First-principles data

crystal & symmetry & system & theory & remark & result & experiment \\
\hline
rhombohedral ordered In$_{0.5}$Ga$_{0.5}$P$_{0.5}$As$_{0.5}$ & R3m, no. 160 & - & PBEsol & - & mean atomic volume 24.1 Å³ per atom & - \\
Pd11Ni2Ga3Al2 & C2/m & - & PBE & - & E$_f$ -0.54 eV atom⁻¹ & - \\
rhombohedral ordered GaP$_{0.5}$As$_{0.25}$Sb$_{0.25}$ & R3m, no. 160 & - & MACE-MPA-0+D3(BJ) (machine-learned potential) & - & E$_f$ -0.27 eV atom⁻¹ & - \\
K2AgVSe4 & Fddd & - & PET-OMat-S+D3(BJ) (machine-learned potential) & - & mean atomic volume 27.4 Å³ per atom & volume 28.67 Å³/atom (diffraction) \\
tetragonal ordered Ga$_{0.8}$Al$_{0.2}$P$_{0.2}$As$_{0.8}$ & I$\bar{4}$m2, no. 119 & - & SevenNet-l3i5 (machine-learned potential) & - & mean atomic volume 23.1 Å³ per atom & - \\
tetragonal ZnO & P4$_2$/mnm, no. 136 & - & revPBE & - & mean atomic volume 13.1 Å³ per atom & ZnO (P63mc): volume 11.80 Å³/atom (diffraction) \\
TiMoS2Se2 & P3m1 & +4.5% biaxial strain in the (0001) plane & rVV10 & doubtful & D(E) averaged from about 0.2 eV below to about 0.2 eV above E$_F$ 0.278 states/eV per atom & - \\
orthorhombic ordered In$_{0.25}$Al$_{0.75}$P$_{0.5}$As$_{0.5}$ & Pmm2, no. 25 & - & r2SCAN & - & mean atomic volume 22.9 Å³ per atom & - \\
FeCo2Pt & Pmmm & - & PET-OMat-S (machine-learned potential) & - & E$_f$ -0.04 eV atom⁻¹ & - \\
orthorhombic Sn & Imma, no. 74 & (001) biaxial strain, ε = -3% & LDA & - & mean atomic volume 25.4 Å³ per atom & unstrained Sn (I41/amd): volume 27.06 Å³/atom (298 K, diffraction) \\
trigonal ordered Ge$_{0.75}$Si$_{0.25}$ & P3m1, no. 156 & [1$\bar{1}$00], [0001] shear strain component = +3.6% & GFN1-xTB (tight binding) & without LO-TO splitting & highest-frequency Γ mode without LO–TO splitting 328 1/cm & - \\
tetragonal Ca$_4$P$_2$O & I4/mmm, no. 139 & [001], [110] shear strain component = +2.25% & PBE & - & calculated band gap 1.18 eV & - \\